DFT results

A freestanding sheet of W2MoTe2SSe3 was studied in DFT (PBEsol) (remark: doubtful), where its IP equals 5.02 eV.

tetragonal erbium niobate (I-4m2) ((001) plane strained biaxially by -2%) was studied in DFT (PBEsol), where its spin polarisation of the electronic states near the Fermi level equals -100 %, its maximum spin magnetic moment on a single atom equals 2.853 μB, its total energy per atom referenced to zero strain equals 9.327 meV per atom and its mean in-plane normal stress in the tension-positive convention equals -5.193 GPa.

monoclinic CoPt3Ge2Si2 (Pm) (cell parameters taken from CoNi3Ge2Si2) was studied in DFT (PBE), where its average nearest-neighbor distance equals 2.302 Å and its average nearest-neighbor distance at the 10-coordinate Pt site equals 2.565 Å.

Within DFT (PBE), tetragonal Ca2H2ClBr (P4mm) (under biaxial strain of -3% in the (001) plane, other dimensions fixed) is found to have a theoretical direct gap E_g,dir of 3.903 eV.

orthorhombic Mg3Zn5Te8 (Pmm2) (Pmm2 ordering, 58% unlike pairs) was studied in PET-MAD-S 1.6 (machine-learned potential), where its energy relative to the Pmm2 ordering with 54% unlike pairs equals -1.627 meV per atom.

Experiment gives unstrained Nb3Al (A15, Pm-3n) a density of 7.3 g/cm³. Within r2SCAN meta-GGA, Cr3Si-type triniobium aluminide ((110) plane strained biaxially by +0.5%) is found to have a density ρ of 7.310 g/cm3, an average nearest-neighbor distance of 2.650 Å, a distance from niobium to the closest atom in its first coordination shell of 2.565 Å, a longest Nb–X distance (X = first-shell neighbor) of 3.221 Å and a perpendicular strain ε_⊥ along the (110) normal of -1.064 %.

tetragonal SrCeCuO4 (I4mm) (15 GPa) was studied in DFT (PBE), where its cell volume per atom equals 12.0 Å³/atom.

InAl2N2As (I-4m2) was studied in PET-OMAD-S (machine-learned potential), where its bulk modulus K equals 118 GPa.

Within GFN1-xTB (tight binding), rhombohedral InAlPAs (R3m) ((0001) plane strained biaxially by +2%) (remark: without LO-TO splitting) is found to have a top zone-centre optical mode of 349 1/cm.

LuLaRu6Si4 (P6/mmm) (-1% biaxial strain in the (0001) plane) was studied in DFT (PBEsol), where its mean density of states in a window of roughly ±0.4 eV centred on E_F equals 0.823 states/eV per atom and its mean in-plane normal stress in the tension-positive convention equals -3.203 GPa.

Within PET-OMat-S (machine-learned potential), monoclinic CoNi3Ge4 (Pm) ((001) plane strained biaxially by -3.6%) is found to have a total energy per atom referenced to zero strain of 23.38 meV per atom and a mean in-plane normal stress in the tension-positive convention of -7.720 GPa.

Within DFT (PBEsol), tetragonal lithium calcium germanate (I-42m) ((001) plane strained biaxially by -1.5%) (remark: doubtful) is found to have a hole conductivity effective mass (directional harmonic mean) of 3.323 m0.

Within DFT (PBEsol), trigonal lanthanum aluminate (P3m1) (remark: doubtful) is found to have a hole conductivity effective mass (directional harmonic mean) of 1.176 m0.

tetragonal LaYSc2O6 (I-42m) ((110) plane strained biaxially by +0.5%) was studied in DFT (PBEsol), where its cell volume per atom equals 12.6 Å³/atom.

trigonal SnSi5C4Ge2 (P3m1) was studied in GFN1-xTB (tight binding), where its cell volume per atom equals 15.1 Å³/atom.

Experimentally, SrHfO3 (Pnma) has a band gap of 6.1 eV (film, spectroscopic ellipsometry). orthorhombic strontium hafnate (Imma) was studied in AM05, where its theoretical direct gap E_g,dir equals 4.082 eV.

Within PET-OMat-S+D3(BJ) (machine-learned potential), rhombohedral SrMgSe2 (R-3m) (remark: without LO-TO splitting) is found to have a top zone-centre optical mode of 259 1/cm.

rhombohedral K2BiPb3 (R-3m) was studied in r2SCAN meta-GGA (remark: doubtful), where its mean density of states in a window of roughly ±0.2 eV centred on E_F equals 0.463 states/eV per atom.

orthorhombic zinc gallium selenide (Ama2) ((001) plane strained biaxially by +0.5%) was studied in DFT (PBEsol), where its cell volume per atom equals 23.7 Å³/atom.

Within MACE-MPA-0 (machine-learned potential), ScGaAl2O6 (R3) is found to have a c44 of 90.37 GPa, a Poisson's ratio (Voigt–Reuss–Hill average) of 0.288, a longitudinal wave velocity of the polycrystalline aggregate of 8.597 km/s, an isotropic aggregate V_S of 4.687 km/s and an elastic Debye temperature θ_D of 727.4 K.

Within DFT (PBEsol), tetragonal MgPbZrHfO6 (I-4) is found to have a cell volume per atom of 12.7 Å³/atom.

monoclinic Mg3Zn2CdO6 (Pm) (uniaxial strain ∥ [010]: -1.6%) was studied in DFT (PBEsol), where its theoretical bandgap energy equals 1.09 eV.

Within DFT (PBEsol), tetragonal ZrTaC2 (P4/mmm) is found to have a bulk modulus K of 289 GPa.

trigonal GaSc2N3 (P3m1) was studied in DFT-LDA, where its hole conductivity effective mass (directional harmonic mean) equals 3.406 m0.